We ran HSE on NaAuO2 [P21/c] and found that its lattice thermal conductivity along a at 300 K by the Boltzmann equation in HSE06 is 2.17 W/(m K), its lattice thermal conductivity along b at 300 K by the Boltzmann equation in HSE06 is 2.04 W/(m K), its lattice thermal conductivity along c at 300 K by the Boltzmann equation in HSE06 is 3.31 W/(m K), its free path beyond which half of the heat is carried at 300 K by the Boltzmann equation in HSE06 is 29.2 nm, its mean lattice thermal conductivity with one isotope of each element at 300 K by the Boltzmann equation in HSE06 is 2.45 W/(m K) and its share of the heat-carrying phonons' scattering that is by four-phonon collisions at 300 K by the Boltzmann equation in HSE06 is 26.1 %. When TlPbCuSiO4 [Pc] is calculated with HSE, the lattice thermal conductivity along a at 300 K by the Boltzmann equation in HSE06 is 0.44 W/(m K), the lattice thermal conductivity along b at 300 K by the Boltzmann equation in HSE06 is 0.52 W/(m K), the lattice thermal conductivity along c at 300 K by the Boltzmann equation in HSE06 is 0.38 W/(m K), the free path beyond which half of the heat is carried at 300 K by the Boltzmann equation in HSE06 is 12.3 nm, the mean lattice thermal conductivity with one isotope of each element at 300 K by the Boltzmann equation in HSE06 is 0.47 W/(m K) and the share of the heat-carrying phonons' scattering that is by four-phonon collisions at 300 K by the Boltzmann equation in HSE06 is 36.3 %. We ran HSE06+D3 on BeB2CN4 [P-6] and found that its lattice thermal conductivity along a at 300 K by the Boltzmann equation in HSE06 is 173.40 W/(m K), its lattice thermal conductivity along b at 300 K by the Boltzmann equation in HSE06 is 173.40 W/(m K), its lattice thermal conductivity along c at 300 K by the Boltzmann equation in HSE06 is 2.00 W/(m K), its share of the heat-carrying phonons' scattering that is by four-phonon collisions at 300 K by the Boltzmann equation in HSE06 is 4.4 %, its lattice thermal conductivity in its best direction at 300 K by the Boltzmann equation in HSE06 is 173.40 W/(m K) and its free path beyond which half of the heat is carried at 300 K by the Boltzmann equation in HSE06 is 58.5 nm. When CsLiGa2S2Cl4 [P31] is calculated with HSE, the lattice thermal conductivity along a at 300 K by the Boltzmann equation in HSE06 is 0.32 W/(m K), the lattice thermal conductivity along b at 300 K by the Boltzmann equation in HSE06 is 0.32 W/(m K), the lattice thermal conductivity along c at 300 K by the Boltzmann equation in HSE06 is 0.35 W/(m K), the free path beyond which half of the heat is carried at 300 K by the Boltzmann equation in HSE06 is 10.2 nm, the mean lattice thermal conductivity with one isotope of each element at 300 K by the Boltzmann equation in HSE06 is 0.33 W/(m K) and the share of the heat-carrying phonons' scattering that is by four-phonon collisions at 300 K by the Boltzmann equation in HSE06 is 23.9 %. When Tl2Sr2O5 [Cmc21] is calculated with HSE, the lattice thermal conductivity along a at 300 K by the Boltzmann equation in HSE06 is 2.16 W/(m K), the lattice thermal conductivity along b at 300 K by the Boltzmann equation in HSE06 is 1.48 W/(m K), the lattice thermal conductivity along c at 300 K by the Boltzmann equation in HSE06 is 1.36 W/(m K), the free path beyond which half of the heat is carried at 300 K by the Boltzmann equation in HSE06 is 6.6 nm, the mean lattice thermal conductivity with one isotope of each element at 300 K by the Boltzmann equation in HSE06 is 1.67 W/(m K) and the share of the heat-carrying phonons' scattering that is by four-phonon collisions at 300 K by the Boltzmann equation in HSE06 is 24.0 %. When CaRh2O4 [Pnma] is calculated with HSE, the lattice thermal conductivity along a at 300 K by the Boltzmann equation in HSE06 is 10.34 W/(m K), the lattice thermal conductivity along b at 300 K by the Boltzmann equation in HSE06 is 40.26 W/(m K), the lattice thermal conductivity along c at 300 K by the Boltzmann equation in HSE06 is 13.79 W/(m K), the free path beyond which half of the heat is carried at 300 K by the Boltzmann equation in HSE06 is 52.3 nm, the mean lattice thermal conductivity with one isotope of each element at 300 K by the Boltzmann equation in HSE06 is 21.74 W/(m K) and the share of the heat-carrying phonons' scattering that is by four-phonon collisions at 300 K by the Boltzmann equation in HSE06 is 10.5 %. We ran HSE on MgRu2O6 [P42/mnm] (remark: without scattering by spins) and found that its lattice thermal conductivity along a at 300 K by the Boltzmann equation in HSE06 is 18.19 W/(m K), its lattice thermal conductivity along b at 300 K by the Boltzmann equation in HSE06 is 18.19 W/(m K), its lattice thermal conductivity along c at 300 K by the Boltzmann equation in HSE06 is 22.39 W/(m K), its mean lattice thermal conductivity with one isotope of each element at 300 K by the Boltzmann equation in HSE06 is 20.04 W/(m K) and its lattice thermal conductivity in its best direction at 300 K by the Boltzmann equation in HSE06 is 22.39 W/(m K). We ran HSE on HfZrTa2O9 [Pm] and found that its lattice thermal conductivity along a at 300 K by the Boltzmann equation in HSE06 is 4.38 W/(m K), its lattice thermal conductivity along b at 300 K by the Boltzmann equation in HSE06 is 11.65 W/(m K), its lattice thermal conductivity along c at 300 K by the Boltzmann equation in HSE06 is 14.30 W/(m K), its free path beyond which half of the heat is carried at 300 K by the Boltzmann equation in HSE06 is 25.0 nm, its mean lattice thermal conductivity with one isotope of each element at 300 K by the Boltzmann equation in HSE06 is 10.05 W/(m K) and its share of the heat-carrying phonons' scattering that is by four-phonon collisions at 300 K by the Boltzmann equation in HSE06 is 7.5 %. We ran HSE on Sc4In2O9 [P-3c1] and found that its lattice thermal conductivity along a at 300 K by the Boltzmann equation in HSE06 is 9.04 W/(m K), its lattice thermal conductivity along b at 300 K by the Boltzmann equation in HSE06 is 9.04 W/(m K), its lattice thermal conductivity along c at 300 K by the Boltzmann equation in HSE06 is 9.70 W/(m K), its free path beyond which half of the heat is carried at 300 K by the Boltzmann equation in HSE06 is 99.2 nm, its mean lattice thermal conductivity with one isotope of each element at 300 K by the Boltzmann equation in HSE06 is 9.32 W/(m K) and its share of the heat-carrying phonons' scattering that is by four-phonon collisions at 300 K by the Boltzmann equation in HSE06 is 3.6 %. We ran HSE on AlRhO3 [R-3] and found that its lattice thermal conductivity along a at 300 K by the Boltzmann equation in HSE06 is 32.87 W/(m K), its lattice thermal conductivity along b at 300 K by the Boltzmann equation in HSE06 is 32.87 W/(m K), its lattice thermal conductivity along c at 300 K by the Boltzmann equation in HSE06 is 30.63 W/(m K), its free path beyond which half of the heat is carried at 300 K by the Boltzmann equation in HSE06 is 101.2 nm, its mean lattice thermal conductivity with one isotope of each element at 300 K by the Boltzmann equation in HSE06 is 32.14 W/(m K) and its share of the heat-carrying phonons' scattering that is by four-phonon collisions at 300 K by the Boltzmann equation in HSE06 is 1.9 %. When CaHf6TiCo6PtSb7As [R3m] is calculated with HSE (remark: k-mesh untested), the lattice thermal conductivity along a at 300 K by the Boltzmann equation in HSE06 is 7.25 W/(m K), the lattice thermal conductivity along b at 300 K by the Boltzmann equation in HSE06 is 7.25 W/(m K), the lattice thermal conductivity along c at 300 K by the Boltzmann equation in HSE06 is 1.33 W/(m K), the mean lattice thermal conductivity with one isotope of each element at 300 K by the Boltzmann equation in HSE06 is 5.32 W/(m K) and the lattice thermal conductivity in its best direction at 300 K by the Boltzmann equation in HSE06 is 7.25 W/(m K). We ran HSE on Zn3CrN4 [Pmn21] and found that its lattice thermal conductivity along a at 300 K by the Boltzmann equation in HSE06 is 26.19 W/(m K), its lattice thermal conductivity along b at 300 K by the Boltzmann equation in HSE06 is 25.16 W/(m K), its lattice thermal conductivity along c at 300 K by the Boltzmann equation in HSE06 is 28.50 W/(m K), its free path beyond which half of the heat is carried at 300 K by the Boltzmann equation in HSE06 is 325.1 nm, its mean lattice thermal conductivity with one isotope of each element at 300 K by the Boltzmann equation in HSE06 is 27.42 W/(m K) and its share of the heat-carrying phonons' scattering that is by four-phonon collisions at 300 K by the Boltzmann equation in HSE06 is 5.9 %. When KNa5AlAs3 [P-1] is calculated with HSE, the lattice thermal conductivity along a at 300 K by the Boltzmann equation in HSE06 is 0.66 W/(m K), the lattice thermal conductivity along b at 300 K by the Boltzmann equation in HSE06 is 0.57 W/(m K), the lattice thermal conductivity along c at 300 K by the Boltzmann equation in HSE06 is 0.64 W/(m K), the free path beyond which half of the heat is carried at 300 K by the Boltzmann equation in HSE06 is 6.3 nm, the mean lattice thermal conductivity with one isotope of each element at 300 K by the Boltzmann equation in HSE06 is 0.63 W/(m K) and the share of the heat-carrying phonons' scattering that is by four-phonon collisions at 300 K by the Boltzmann equation in HSE06 is 11.8 %. We ran HSE on anticotunnite Li2O and found that its lattice thermal conductivity along a at 300 K by the Boltzmann equation in HSE06 is 4.11 W/(m K), its lattice thermal conductivity along b at 300 K by the Boltzmann equation in HSE06 is 3.91 W/(m K), its lattice thermal conductivity along c at 300 K by the Boltzmann equation in HSE06 is 3.50 W/(m K), its free path beyond which half of the heat is carried at 300 K by the Boltzmann equation in HSE06 is 3.6 nm, its mean lattice thermal conductivity with one isotope of each element at 300 K by the Boltzmann equation in HSE06 is 3.87 W/(m K) and its share of the heat-carrying phonons' scattering that is by four-phonon collisions at 300 K by the Boltzmann equation in HSE06 is 18.0 %. We ran HSE on Gd2S3-type Y2O3 and found that its lattice thermal conductivity along a at 300 K by the Boltzmann equation in HSE06 is 2.84 W/(m K), its lattice thermal conductivity along b at 300 K by the Boltzmann equation in HSE06 is 4.28 W/(m K), its lattice thermal conductivity along c at 300 K by the Boltzmann equation in HSE06 is 1.62 W/(m K), its free path beyond which half of the heat is carried at 300 K by the Boltzmann equation in HSE06 is 4.0 nm, its mean lattice thermal conductivity with one isotope of each element at 300 K by the Boltzmann equation in HSE06 is 2.92 W/(m K) and its share of the heat-carrying phonons' scattering that is by four-phonon collisions at 300 K by the Boltzmann equation in HSE06 is 23.6 %. In the lab, Y2O3 (Ia-3) shows a thermal conductivity of 13 W/(m K) (ceramic, 298 K, laser flash) and a thermal conductivity of 12.8 W/(m K) (295 K). When K6NaCaSc(CN2)6 [P2/m] is calculated with HSE, the lattice thermal conductivity along a at 300 K by the Boltzmann equation in HSE06 is 1.30 W/(m K), the lattice thermal conductivity along b at 300 K by the Boltzmann equation in HSE06 is 1.14 W/(m K), the lattice thermal conductivity along c at 300 K by the Boltzmann equation in HSE06 is 0.87 W/(m K), the free path beyond which half of the heat is carried at 300 K by the Boltzmann equation in HSE06 is 3.4 nm, the mean lattice thermal conductivity with one isotope of each element at 300 K by the Boltzmann equation in HSE06 is 1.12 W/(m K) and the share of the heat-carrying phonons' scattering that is by four-phonon collisions at 300 K by the Boltzmann equation in HSE06 is 27.2 %. When Al5C3N [P63/mmc] is calculated with HSE, the lattice thermal conductivity along a at 300 K by the Boltzmann equation in HSE06 is 17.93 W/(m K), the lattice thermal conductivity along b at 300 K by the Boltzmann equation in HSE06 is 17.93 W/(m K), the lattice thermal conductivity along c at 300 K by the Boltzmann equation in HSE06 is 16.36 W/(m K), the free path beyond which half of the heat is carried at 300 K by the Boltzmann equation in HSE06 is 33.1 nm, the mean lattice thermal conductivity with one isotope of each element at 300 K by the Boltzmann equation in HSE06 is 17.47 W/(m K) and the share of the heat-carrying phonons' scattering that is by four-phonon collisions at 300 K by the Boltzmann equation in HSE06 is 4.4 %.